compound & space group & system & functional & remark & result & experimental value \\
\hline
ZnTiCO & R3m & (10-10) plane strained biaxially by +0.5% & PBE & - & lowest ω_opt(Γ) (< 0 if imaginary) 134.3 1/cm & - \\
TiTaNi3Al3 & R3m & - & PET-OMat-S (machine-learned potential) & - & lowest ω_opt(Γ) (< 0 if imaginary) 81.69 1/cm & - \\
RuNiAl2 & P4/mmm & ε_[100] = -1.5%, uniaxial & PET-OMat-S (machine-learned potential) & - & lowest ω_opt(Γ) (< 0 if imaginary) 163.0 1/cm & - \\
TlBiOSe & C2/m & - & MACE-MPA-0 (machine-learned potential) & - & lowest ω_opt(Γ) (< 0 if imaginary) -153.3 1/cm & - \\
ZnInAlO4 & R3m & - & r²SCAN & - & lowest ω_opt(Γ) (< 0 if imaginary) 96.42 1/cm & - \\
NbSe2 & - & sheet, in-plane εxx = εyy = -0.75% & r²SCAN & - & lowest ω_opt(Γ) (< 0 if imaginary) 131.0 1/cm & - \\
Ga3Al2As3Bi2 & R3m & - & MACE-MPA-0 (machine-learned potential) & - & lowest ω_opt(Γ) (< 0 if imaginary) 28.37 1/cm & - \\
ordered MgTe0.25Se0.75 & P-43m & - & PBEsol+D3 & - & lowest ω_opt(Γ) (< 0 if imaginary) 68.00 1/cm & - \\
3R-InSe & - & ε_[0001] = -3%, uniaxial & LDA & - & lowest ω_opt(Γ) (< 0 if imaginary) 40.45 1/cm & - \\
hexagonal CdSe & - & +2.25% shear deformation between [11-20] and [1-100] & bond-order (force field) & - & lowest ω_opt(Γ) (< 0 if imaginary) 53.39 1/cm & - \\
Na2MgSi2O6 & R-3 & - & MACE-MPA-0 (machine-learned potential) & - & lowest ω_opt(Γ) (< 0 if imaginary) 118.8 1/cm & - \\
Nb2RuCu & P4/mmm & - & PET-OMat-S (machine-learned potential) & - & lowest ω_opt(Γ) (< 0 if imaginary) 99.30 1/cm & - \\
InTaC2 & P6_3mc & - & PET-OMAD-S (machine-learned potential) & - & lowest ω_opt(Γ) (< 0 if imaginary) 47.51 1/cm & - \\
La2YTi3O9 & P-3m1 & - & MACE-MPA-0 (machine-learned potential) & - & lowest ω_opt(Γ) (< 0 if imaginary) -182.8 1/cm & - \\
CsCaH3 & Pm-3m & +2% biaxial (111) strain at constant perpendicular cell length & LDA & - & lowest ω_opt(Γ) (< 0 if imaginary) 110.0 1/cm; ε∞ (isotropic average) 3.751; direction-averaged n(0) 1.937; optical anisotropy Δn (ne − no) 0.003 & - \\
TaSbO5 & Pm & - & MACE-MPA-0+D3(BJ) (machine-learned potential) & doubtful & lowest ω_opt(Γ) (< 0 if imaginary) 39.18 1/cm & - \\
LaMnAg2 & P4/mmm & - & PET-OMat-S (machine-learned potential) & - & lowest ω_opt(Γ) (< 0 if imaginary) 81.74 1/cm & - \\
SrTiN2 & P4/nmm & - & PBEsol & - & lowest ω_opt(Γ) (< 0 if imaginary) 112.0 1/cm & - \\
Au4BN2Cl & P4/mmm & - & PET-OMAD-S (machine-learned potential) & - & lowest ω_opt(Γ) (< 0 if imaginary) 25.95 1/cm & - \\
ZnPb3O4 & P4mm & - & PBE+D3(BJ) & - & lowest ω_opt(Γ) (< 0 if imaginary) 28.65 1/cm; ε∞ (isotropic average) 6.335; direction-averaged n(0) 2.517 & - \\
In3P2Sb & P3m1 & - & PBE & - & lowest ω_opt(Γ) (< 0 if imaginary) 32.62 1/cm & - \\
BaBiS2F & P4/nmm & - & rev-vdW-DF2 & doubtful & lowest ω_opt(Γ) (< 0 if imaginary) -420.4 1/cm & - \\
In3Ga3P4As2 & Cm & - & PET-OMAD-S (machine-learned potential) & - & lowest ω_opt(Γ) (< 0 if imaginary) 51.37 1/cm & - \\
Zn3S2Se & P3m1 & - & r²SCAN & - & lowest ω_opt(Γ) (< 0 if imaginary) 56.07 1/cm & - \\
rutile TiO2 & P42/mnm & +5.4% shear strain between [110] and [001] & PET-OMAD-S+D3(BJ) (machine-learned potential) & - & lowest ω_opt(Γ) (< 0 if imaginary) -60.47 1/cm & - \\
c-BN & - & uniaxial strain ∥ [110]: +2.4%, transverse dimensions constant & MACE-MPA-0+D3(BJ) (machine-learned potential) & - & lowest ω_opt(Γ) (< 0 if imaginary) 934.8 1/cm & - \\
hexagonal-diamond Ge & - & - & PET-OMAD-S (machine-learned potential) & - & lowest ω_opt(Γ) (< 0 if imaginary) 60.51 1/cm & - \\
Sn5GeC4 & Imm2 & - & PET-MAD-S 1.6 (machine-learned potential) & - & lowest ω_opt(Γ) (< 0 if imaginary) 65.69 1/cm & - \\
1T-HfS2 & - & ε_[1-100] = +2%, uniaxial & PBE+D3(BJ) & - & lowest ω_opt(Γ) (< 0 if imaginary) 145.5 1/cm; ε∞ (isotropic average) 8.831; direction-averaged n(0) 2.972 & unstrained HfS2 (CdI2 type, P-3m1): electronic permittivity 6.2 (in the basal plane, 298 K, infrared reflectance); unstrained HfS2 (P-3m1): refractive index 2.49 \\
cubic KTaO3 & - & uniaxial strain ∥ [111]: -4.5%, transverse dimensions constant & r²SCAN & - & lowest ω_opt(Γ) (< 0 if imaginary) 107.5 1/cm; ε∞ (isotropic average) 4.859; direction-averaged n(0) 2.204; optical anisotropy Δn (ne − no) -0.036 & unstrained KTaO3 (Pm-3m): electronic permittivity 4.3 (single crystal, infrared reflectivity); unstrained KTaO3 (cubic, Pm-3m): refractive index 2.24 (single crystal, at 623 nm) \\
MgCdS2 & R-3m & - & PBEsol & - & lowest ω_opt(Γ) (< 0 if imaginary) 118.5 1/cm; ε∞ (isotropic average) 7.013; direction-averaged n(0) 2.648 & - \\
ordered Sc0.75Ga0.25N & Cmmm & - & LDA & - & lowest ω_opt(Γ) (< 0 if imaginary) 100.7 1/cm & - \\